DFT results

Task: estimate the CAM-B3LYP result for AuCuCs2I6 (I4/mmm).
Answer: calculated band gap 3.89 eV

Q: What does DFT (PBEsol) give for ZnAg4Sc5 (P4/mmm)?
A: The calculated band gap is 0.00 eV.

Q: What does TM give for Al6Cu2NiPt (P3m1) ((0001) biaxial strain, ε∥ = +1%, ε⊥ = 0)?
A: The calculated band gap is 0.00 eV.

Task: estimate the HISS result for PbSnFe (Ima2) (ferromagnetic configuration).
Answer: calculated band gap 0.00 eV

Task: estimate the GW (G₀W₀@PBEsol) result for hcp columbium.
Answer: calculated band gap 0.00 eV
Experiment gives Nb (Im-3m) a band gap of 0 eV (a metal, no gap).

Q: What does HSE06 hybrid DFT give for MoW5N6 (P3m1) (biaxial ε∥ = +2%, (0001) plane)?
A: The calculated band gap is 0.00 eV.

Q: What does AM05 give for InNaSbH (P6_3mc)?
A: The calculated band gap is 0.83 eV.

Task: estimate the HSE06 hybrid DFT result for Sn4Sc5 (C2/m).
Answer: calculated band gap 0.00 eV

Q: What does rVV10 give for MoFe2Te6 (C2/m)?
A: The calculated band gap is 0.00 eV.

Task: estimate the HSE06 hybrid DFT result for ZnNiAs (F-43m).
Answer: calculated band gap 0.00 eV

Task: estimate the r2SCAN meta-GGA result for Cu7Si2 (P-3m1) (at 3 gigapascals).
Answer: calculated band gap 0.00 eV

Q: What does HSE06 hybrid DFT give for TiSrSb2O8 (C2/c)?
A: The calculated band gap is 3.87 eV.

Q: What does DFT (PBEsol) give for ZnGa2Po4 (Aem2)?
A: The calculated band gap is 0.00 eV.

Q: What does DFT (PBEsol) give for Rh8HfCa3 (P3m1)?
A: The calculated band gap is 0.00 eV.

Task: estimate the ωB97X result for krypton (Kr) (P6_3/mmc) (under uniaxial strain of +2% in the [1-100] direction, other dimensions fixed).
Answer: calculated band gap 12.91 eV
As measured, unstrained Kr (solid) has a band gap of 11.6 eV (direct).

Task: estimate the DFT (PBEsol) result for CoZr2Ge2 (C2/m).
Answer: calculated band gap 0.00 eV

Task: estimate the PBEsol+D3(BJ) result for copper(II) metasilicate (CuSiO3) (Pmma) ((001) biaxial strain, ε∥ = -2.4%, ε⊥ = 0) (remark: not the ground state).
Answer: calculated band gap 0.20 eV
Experiment gives unstrained CuSiO3 (dehydrated dioptase, R-3) a band gap of 3.52 eV (powder, 300 K, UV-VIS reflectance).

Task: estimate the WC result for platinum (Pt) (R-3m) (biaxial ε∥ = +2%, (0001) plane).
Answer: calculated band gap 0.00 eV
Experiment gives unstrained Pt (Fm-3m) a band gap of 0 eV (a metal, no gap).

Task: estimate the HSE06+D3(BJ) result for Al2STe2 (C2/m).
Answer: calculated band gap 2.61 eV

Task: estimate the r2SCAN meta-GGA result for Cu2RbCsF6 (I422) (at 2 gigapascals).
Answer: calculated band gap 0.00 eV

Task: estimate the HSE12s result for PdBa2S (Imma).
Answer: calculated band gap 0.33 eV

Task: estimate the DFT (PBEsol) result for Si3W2C2N3 (R3m) (at 16 gigapascals).
Answer: calculated band gap 0.00 eV

Q: What does DFT (PBEsol) give for Pd12V2TiZr (I4/mmm)?
A: The calculated band gap is 0.00 eV.

Task: estimate the BEEF-vdW result for SrCaSe4 (Imma).
Answer: calculated band gap 0.00 eV

Q: What does r²SCAN+D3(BJ) give for CH4N2Se (Pmc2_1)?
A: The calculated band gap is 3.21 eV.

Q: What does rMGGAC give for Al4Co5Ta (P4/mmm)?
A: The calculated band gap is 0.00 eV.

Q: What does r2SCAN meta-GGA give for CoNi2Pt3Al6 (Pm)?
A: The calculated band gap is 0.00 eV.

Task: estimate the HSE06 hybrid DFT result for AlAuZnTe4 (I-4).
Answer: calculated band gap 0.00 eV

Q: What does TASK give for SbAlCl6 (C2/m)?
A: The calculated band gap is 4.64 eV.

Q: What does HSE06 hybrid DFT give for W4TaNbCN5 (Pm)?
A: The calculated band gap is 0.00 eV.

Q: What does HSE06 hybrid DFT give for PdMnSeS3 (Cm) (under uniaxial strain of +1.6% in the [010] direction)?
A: The calculated band gap is 0.00 eV.

Q: What does HSE12 give for C22F14 (P21/c) (-3% biaxial strain in the (010) plane, other dimensions held)?
A: The calculated band gap is 1.24 eV.
In the lab, C22F14 (P21/c) shows an optical gap of 1.78 eV (film, spectroscopic ellipsometry).